At the r²SCAN level, rock-salt SrTe (+1.6% biaxial strain in (001), no Poisson relaxation) shows a theoretical smallest direct gap of 2.920 eV. Measurements on unstrained SrTe (Fm-3m) find a smallest direct gap of 3.6 eV (optical spectroscopy).
At the LDA (VWN) level, ordered GaTe0.5Se0.5 [R3m] shows a theoretical smallest direct gap of 0.201 eV. Experiment gives GaTe0.5Se0.5 (alloy, monoclinic, C2/m) a band gap of 1.8 eV (nanostructure, photoluminescence).
According to AM05+U, ordered Cd0.4Zn0.6S0.6Se0.4 [R3m] (uniaxial [0001] strain of -1.5%) has a theoretical smallest direct gap of 1.516 eV.
According to GW (G₀W₀@PBE), cubic SrTiO3 [Pm-3m] (+1.6% biaxial strain in (001), no Poisson relaxation) has a theoretical smallest direct gap of 3.441 eV. When unstrained SrTiO3 (cubic perovskite, Pm-3m) is measured, the smallest direct gap is 3.75 eV (Γ-Γ).
At the HSE06@PBE level, cubic GeTe shows a theoretical smallest direct gap of 0.602 eV.
At the rev-vdW-DF2 level, ordered GeS0.5Se0.25Te0.25 [Pm] ((001) plane strained biaxially by -2%) shows a theoretical smallest direct gap of 0.602 eV.
At the PBE0 level, SnSe [P63mc] shows a theoretical smallest direct gap of 1.784 eV. Experiment gives SnSe (orthorhombic layered Pmcn, Pnma) a smallest direct gap of 1.05 eV (300 K, polarised white-light reflection/transmission).
At the r²SCAN level, ordered Cd0.5Zn0.5Se [P-4m2] ((001) plane strained biaxially by +1%) shows a theoretical smallest direct gap of 1.301 eV. In the lab, unstrained Cd0.5Zn0.5Se (alloy, F-43m) shows a band gap of 2.1 eV (experimental value quoted from Adachi's 2009 compilation).
At the HSE06@PBE level, Mg2SiO4 [P-3m1] (uniaxial [0001] strain of +2%) shows a theoretical smallest direct gap of 6.458 eV. In experiments on unstrained Mg2SiO4 (forsterite, Pnma), the band gap is 7.8 eV.
At the r²SCAN level, BaPbZr2O6 [Pmm2] (uniaxial [010] strain of -0.5%) shows a theoretical smallest direct gap of 4.148 eV.
At the HSE06@PBE level, ordered NaCl0.5I0.5 [R-3m] shows a theoretical smallest direct gap of 4.223 eV.
At the HSE03 level, ordered Sc0.5Ga0.5N [Pmmn] shows a theoretical smallest direct gap of 2.502 eV.
According to HSE, Zn2PCl [P3m1] ((0001) plane strained biaxially by -0.75%) has a theoretical smallest direct gap of 0.400 eV.
According to GGA-PBE, LuTaN2F2 [P-4m2] has a theoretical smallest direct gap of 2.391 eV.
At the GGA-PBE level, TiPtS4 [P2/m] (using the TiPtSe4 cell parameters) shows a theoretical smallest direct gap of 0.454 eV.
At the HSE level, Ag4AlVO6 [F222] shows a theoretical smallest direct gap of 1.153 eV.
According to mBJ, CaC2-type SrC2 has a theoretical smallest direct gap of 3.485 eV.
At the HSE level, GeTi3O8 [P312] (uniaxial [0001] strain of -3%) shows a theoretical smallest direct gap of 5.244 eV.
According to HSE, ZnTlGaO4 [R3m] (under 4.5 GPa) has a theoretical smallest direct gap of 2.044 eV.
According to HSE06@PBE, Y2GeSiO7 [Cm] ((010) plane strained biaxially by +1.5%) has a theoretical smallest direct gap of 6.087 eV.
At the PBE+D3 level, MgPbO2 [P4/nmm] shows a theoretical smallest direct gap of 1.823 eV.
According to HSE06@PBE, ordered BiSbS1.5Te1.5 [Cm] has a theoretical smallest direct gap of 0.839 eV.
At the PBE+D3(BJ) level, a sheet of GeSSe (+3% biaxial strain in its plane) shows a theoretical smallest direct gap of 0.723 eV.
According to PBE0, SnPtS4 [P3m1] has a theoretical smallest direct gap of 2.971 eV.
At the HSE06@PBE level, BaSnZr2O6 [Pmm2] ((010) plane strained biaxially by -1.2%) shows a theoretical smallest direct gap of 4.150 eV.
According to r2SCAN+rVV10, Li4GeSiTe6 [Cm] has a theoretical smallest direct gap of 1.234 eV.
According to HSE, LaAgSe2 [P212121] has a theoretical smallest direct gap of 2.437 eV.
At the GW (G₀W₀@PBE) level, c-BN ((001) plane strained biaxially by -0.8%) shows a theoretical smallest direct gap of 10.99 eV. Experiment gives BN (hexagonal (h-BN), P63/mmc) a smallest direct gap of 6.4 eV (film, 300 K, photocurrent spectroscopy).
At the GGA-PBE level, SnGeSiN4 [Pm] (+2% biaxial strain in (001), no Poisson relaxation) shows a theoretical smallest direct gap of 1.225 eV.
At the HSE06@PBE level, KAlSiO4 [P31c] (-2% biaxial strain in the (0001) plane) shows a theoretical smallest direct gap of 6.471 eV.
According to HSE06@PBE, ordered Hf0.5Zr0.5Si0.5Ge0.5O4 [I-4m2] (uniaxial [110] strain of -1.5%) has a theoretical smallest direct gap of 6.655 eV.
According to HSE06@PBE, GaP [R-3m] ((10-10) plane strained biaxially by -1.6%) has a theoretical smallest direct gap of 1.727 eV. As measured, unstrained GaP (sphalerite, F-43m) has a smallest direct gap of 2.9 eV.